Simulation summary

When a (100)-oriented surface of Sn2Pb2Ga [No. 13] (12.2 Å film) is calculated with DFT (PBEsol), the surface energy per unit area is 0.5 J m-2.
When NiCoGe2 [No. 31] is calculated with DFT (PBE), the N(E) within ~0.2 eV of EF is 0.364 states/eV per atom.
We ran DFT (PBE) on a (100)-oriented surface of SiGe [No. 51] (9.9 Å film, hydrogen-capped) and found that its film thickness t between the outermost non-hydrogen atom centers is 7.935 Å and its minimum interatomic distance excluding H atoms is 2.361 Å.
When a (10-10)-oriented surface of w-BN [No. 186] (6.6 Å film) is calculated with MS2, the conduction band minimum below the vacuum level is 1.1 eV. Experimentally, BN (cubic, F-43m) has an electron affinity of -0.3 eV.
When a neutral vacant Al site (Va(Al)) in AlInO3 [No. 160] (35-atom cell, from the pure elements) is calculated with SevenNet-l3i5 (machine-learned potential), the E_f is 10.9 eV.
When TiAs2 [No. 58] is calculated with PET-MAD-S 1.6 (machine-learned potential), the mean atomic volume is 17 Å³/atom.
We ran SevenNet-l3i5 (machine-learned potential) on the (110) surface of CoNiAl2 [P4/mmm] (6.1 Å film) and found that its surface energy per unit area is 1.6 J m-2.
When NbWO4 [Cmmm] is calculated with PET-MAD-S 1.6 (machine-learned potential), the shear modulus (VRH average) is 107.0 GPa and the polycrystalline Young's modulus (Hill) is 281.4 GPa.
When a (100)-oriented surface of GeSiN2O [No. 4] (4.8 Å film) is calculated with DFT (PBEsol), the ionization potential (IP) is 6.9 eV.
We ran r2SCAN+rVV10 on a freestanding sheet of alpha-GeSe [No. 62] (1 layer) and found that its conduction band minimum below the vacuum level is 3.3 eV. In the lab, GeSe (Pnma) shows an electron affinity of 4.27 eV (ionisation energy less the band gap).
We ran PET-OMat-S+D3(BJ) (machine-learned potential) on a freestanding sheet of GaIn5Se5S [No. 8] (1 layer) and found that its formation energy is -0.4 eV per atom.
We ran MACE-MPA-0 (machine-learned potential) on FeZr6TeS [No. 174] and found that its compression modulus is 122 GPa.
We ran DFT (PBE) on a Mn dopant on a Li site (Mn(Li)) in rhombohedral NbLiO3 [No. 161] (12.5% Mn) (remark: doubtful: the moment doesn't fit the electron count, so bands are partly filled on this k-mesh) and found that its calculated width of the largest electronic gap close to EF is 1.034 eV and its calculated E_LUMO − E_HOMO is 0.000 eV. When undoped NbLiO3 (R3c) is measured, the optical gap is 3.8 eV (single crystal, onset of fundamental absorption, approximate).
We ran HSE06@PBE on a (110)-oriented surface of PtZrSi [No. 216] (10.7 Å film) (remark: doubtful: the step to a band edge, which was taken from another method's bands, may not hold here) and found that its calculated energy gap is 0.3 eV.
When the (110) surface of AuIn2 [Fm-3m] (11.8 Å film) is calculated with r2SCAN meta-GGA, the work function is 4.4 eV.
When a (111)-oriented surface of vacancy-ordered double perovskite SnCs2Br6 (12.5 Å film) is calculated with RPBE, the ionization potential (IP) is 6.1 eV.